Computed values

Calculations on orthorhombic AlCr5V6 [Immm, #71] with r2SCAN meta-GGA yield a volume per atom of 12.9 Å3/atom.
Calculations on orthorhombic CSnTa3 [Cmcm, #63] with r2SCAN meta-GGA yield a volume per atom of 16.1 Å3/atom.
Calculations on tetragonal Cu5SiZn2 [I4/mmm, #139] with r2SCAN meta-GGA yield a volume per atom of 12.0 Å3/atom.
With HSE06+D3, we obtain for orthorhombic GaS3Sc [Cmc2_1, #36] a volume per atom of 20.9 Å3/atom.
With r2SCAN meta-GGA, we obtain for monoclinic In5Pd2Sc4 [P2/m, #10] a volume per atom of 21.3 Å3/atom.
With r²SCAN+U, we obtain for triclinic BiMg2MnO6 [P1, #1] a volume per atom of 11.2 Å3/atom.
In the lab, MgAl2S4 (Pnma) shows a volume of 19.10 Å³/atom (diffraction). Calculations on MgAl2S4 [R-3m] with r²SCAN+rVV10 yield a volume per atom of 20.5 Å3/atom.
Calculations on rhombohedral GaRu3Sr2 [R-3m, #166] with r2SCAN meta-GGA yield a volume per atom of 19.5 Å3/atom.
With r2SCAN meta-GGA, we obtain for tetragonal AuBi2Tb [P4/nmm, #129] a volume per atom of 26.1 Å3/atom.
With r²SCAN+rVV10, we obtain for orthorhombic Al3CaPd3Y2 [Amm2, #38] a volume per atom of 19.8 Å3/atom.
With r2SCAN meta-GGA, we obtain for GaTiTaO6 [Pna21] a volume per atom of 10.5 Å3/atom.
Experimentally, CuGaS2 (I-42d) has a volume of 18.72 Å³/atom (diffraction). Calculations on chalcopyrite CuGaS2 with r2SCAN meta-GGA yield a volume per atom of 18.6 Å3/atom.